Computed values

compound & space group & theory & result & measured \\
\hline
tetragonal lanthanum tungsten nitride La$_{3}$WN$_{5}$ & I4/mcm, no. 140 & r²SCAN & calculated direct gap E$_{g}$^dir 1.10 eV; calculated energy gap including spin-orbit interaction 1.04 eV & - \\
tetragonal scheelite lutetium orthoniobate & - & r²SCAN & calculated direct gap E$_{g}$^dir 4.30 eV & - \\
trigonal K$_{3}$NaP$_{2}$O$_{6}$F$_{2}$ & P$\bar{3}$m1, no. 164 & r²SCAN & calculated direct gap E$_{g}$^dir 5.44 eV & - \\
tetragonal yttrium oxide chloride & - & r²SCAN & calculated direct gap E$_{g}$^dir 5.61 eV & - \\
orthorhombic Ca$_{2}$MgAsP & Cmc2$_{1}$, no. 36 & r²SCAN & calculated direct gap E$_{g}$^dir 1.89 eV & - \\
rhombohedral TlBe$_{2}$(BO$_{3}$)F$_{2}$ & R32, no. 155 & r²SCAN & calculated direct gap E$_{g}$^dir 5.47 eV; calculated energy gap including spin-orbit interaction 4.59 eV & - \\
K2LaCl5 & Pnma & r2SCAN+rVV10 & calculated direct gap E$_{g}$^dir 4.82 eV & - \\
orthorhombic lithium metagermanate & Cmc2$_{1}$, no. 36 & r²SCAN & calculated direct gap E$_{g}$^dir 4.58 eV & optical gap 6.0 eV \\
6H-rubidium trifluorozincate & - & r²SCAN & calculated direct gap E$_{g}$^dir 5.04 eV & - \\
SrLaCrO4 & I4mm & r2SCAN+U & calculated direct gap E$_{g}$^dir 2.69 eV & - \\
kesterite Ag$_{2}$ZnSnTe$_{4}$ & - & r2SCAN+rVV10 & calculated direct gap E$_{g}$^dir 0.43 eV; calculated energy gap including spin-orbit interaction 0.25 eV & - \\
AgSbSeS & R3m & r2SCAN+rVV10 & calculated direct gap E$_{g}$^dir 1.38 eV; calculated energy gap including spin-orbit interaction 1.17 eV & - \\